Computed values

MgCr$_{2}$O$_{4}$ (space group Fd$\bar{3}$m, #227) by r2SCAN → K$_{0}$ 188 GPa [experiment: bulk modulus = 189.6 GPa (with its pressure derivative fixed at 4, by X-ray diffraction, on a single crystal)]
weberite-type Sm$_{3}$TaO$_{7}$ (space group C222$_{1}$, #20) by r2SCAN → K$_{0}$ 145 GPa
Sc$_{3}$Bi$_{2}$Te (space group P6$_{3}$/mmc, #194) by r2SCAN → K$_{0}$ 65 GPa
V3Si2O8 (space group Pc) by r2SCAN+U → K$_{0}$ 186 GPa
UNbC$_{2}$ (space group R$\bar{3}$m, #166) by PBEsol → K$_{0}$ 253 GPa
La$_{5}$PdSe$_{4}$ (space group I4/mmm, #139) by r2SCAN+rVV10 → K$_{0}$ 73 GPa
MnPd2 (space group Cmmm) by r2SCAN → K$_{0}$ 153 GPa
Mg$_{2}$Ga$_{2}$Se$_{5}$ (space group P$\bar{3}$m1, #164) by r2SCAN → K$_{0}$ 29 GPa